MgMnC2O6 (No. 148), under biaxial strain of -1.5% in the (10-10) plane, other dimensions fixed by LDA => maximum spin magnetic moment on a single atom 4.804 μB
BaPt2Zn2 intermetallic (No. 139) by HISS => mean atomic volume 21.1 Å³/atom
CsRbCd2P2 (P4mm), -1.6% biaxial strain in the (001) plane by PBEsol => mean atomic volume 27.4 Å³/atom
Nb4Au3 intermetallic (No. 191), keeping the Nb4Cu3 lattice by PBEsol => min. optical phonon freq. at Γ (imag. as negative) 46.30 cm-1
Cu4ZnAl intermetallic (No. 12) by PBEsol => calculated band gap Eg 0.00 eV
cubic Na3Sb, +1% [001] uniaxial strain, lateral dimensions fixed by revM06 => calculated smallest valence-to-conduction band gap at the same k-point 2.628 eV, strain-induced change in total energy -0.063 meV per atom, tension-positive uniaxial stress 0.241 GPa [observed: unstrained Na3Sb (α, P63/mmc): band gap 1.1 eV]
Ta3W3Li4 intermetallic (No. 38) by HISS (remark: doubtful: the cell and its end members may not have kept one structure) => mixing energy relative to Ta3Li2 and W3Li2 in the I4/mmm structure 46.46 meV per atom
MgZn5GeO8 (No. 71) by r2SCAN+D3(BJ)-ATM => me* 0.27 m_0
pyrochlore-type Sc2Si2O7, at 8 GPa by HSE06 => mean atomic volume 8.8 Å³/atom [observed: Sc2Si2O7 (C2/m) at ambient pressure: volume 11.47 Å³/atom (diffraction)]
stannite Cu2CdSiTe4 (I-42m), +1.5% biaxial strain in the (001) plane by r²SCAN => min. optical phonon freq. at Γ (imag. as negative) 44.81 cm-1
Cd4SSeTe2 (I-42m) by r²SCAN => density ρ 5.469 g/cm^3, nearest-neighbor distance averaged over all atoms 2.652 Å, unit-cell edge length a 6.295 Å, cell length c 12.51 Å, average Cd-site bond length (4 nearest neighbors) 2.723 Å
tantalum molybdenum nitride (TaMoN2) (No. 36), keeping the TaNbN2 lattice by PBEsol => nearest-neighbor distance averaged over all atoms 2.194 Å, average Mo-site bond length (6 nearest neighbors) 2.222 Å
MgIr3 intermetallic (No. 44) by r²SCAN => formation energy per atom -0.28 eV atom⁻¹
KCd2InSe2S2 (Fmm2) by PET-OMat-S+D3(BJ) (machine-learned potential) => min. optical phonon freq. at Γ (imag. as negative) 41.52 cm-1
cadmium zinc tin arsenide (CdZnSn2As4) (No. 82) by r²SCAN (remark: without LO-TO splitting) => highest optical phonon frequency at Γ 232 cm-1
EuMn2Bi2 intermetallic (No. 164) by HSE06 (remark: not the ground state) => bulk modulus B0 38 GPa
ScSbO4 (No. 65) by LAK => direction-averaged hole mass mh (harmonic mean) 1.729 m_0
magnesium cadmium tin sulfide (MgCdSnS3) (No. 156), under biaxial strain of -0.5% in the (11-20) plane by PET-OMat-S (machine-learned potential) => strain-induced change in total energy 0.420 meV per atom, average in-plane stress (tensile positive) -0.598 GPa
MgPdTe (F-43m) by MS1 => average DOS within approximately ±0.2 eV of the Fermi level 0.082 states/eV per atom
InAl2PAs2 (No. 8) by r²SCAN => min. optical phonon freq. at Γ (imag. as negative) 76.02 cm-1, average lattice thermal conductivity at 300 K 23.82 W/m-K, average lattice thermal conductivity of the isotopically pure crystal at 300 K 23.86 W/m-K
Pb3Hg2Se2Te3 (R3m) by PET-OMAD-S (machine-learned potential) => formation energy per atom -0.29 eV atom⁻¹
strontium silver gallium nitride (SrAgGaN) (No. 129) by optB88-vdW => average DOS within approximately ±0.2 eV of the Fermi level 0.268 states/eV per atom
ScInTeS5 (No. 1) by r²SCAN => polycrystalline shear wave velocity 1.701 km s⁻¹, elastic Debye temperature θD 184.6 K
TaIrTiAl intermetallic (No. 216) by HISS (remark: not the ground state) => G_VRH 124.1 GPa, E_Hill 312.1 GPa, second-order elastic constant C11 350.3 GPa, second-order elastic constant C12 146.9 GPa, second-order elastic constant C44 141.7 GPa, maximum spin magnetic moment on a single atom 1.888 μB
strontium cobalt gallium germanide (Sr2Co2GaGe) (No. 99) by SevenNet-l3i5 (machine-learned potential) (remark: without LO-TO splitting) => highest optical phonon frequency at Γ 252 cm-1
RbLiMgSe2 (I-4m2) by HSE06 => calculated smallest valence-to-conduction band gap at the same k-point 3.643 eV
CrNi2Ag (P4/mmm) by HSE06 (remark: without LO-TO splitting) => highest optical phonon frequency at Γ 296 cm-1
titanium tantalum gallium nitride (Ti3TaGa2N2) (No. 156) by MACE-MPA-0 (machine-learned potential) => G_VRH 97.85 GPa, E_Hill 244.6 GPa, second-order elastic constant C11 278.4 GPa, second-order elastic constant C12 93.11 GPa, second-order elastic constant C13 106.6 GPa, second-order elastic constant C33 300.8 GPa
In5NAs4 (No. 44) by PET-OMat-S (machine-learned potential) (remark: without LO-TO splitting) => highest optical phonon frequency at Γ 457 cm-1
ZnCdSi2P3As (No. 1) by PBEsol (remark: doubtful) => static k value 13.6
calcium cadmium copper oxide (CaCdCu4O6) (No. 25), under biaxial strain of -1.5% in the (100) plane by r2SCAN+SOC => average DOS within approximately ±0.4 eV of the Fermi level 0.283 states/eV per atom, strain-induced change in total energy 1.915 meV per atom, average in-plane stress (tensile positive) -1.734 GPa
VRu2 intermetallic (No. 71), keeping the VNi2 lattice by HISS => average DOS within approximately ±0.2 eV of the Fermi level 0.686 states/eV per atom, average electron speed at the Fermi level 5.759 10⁵ m/s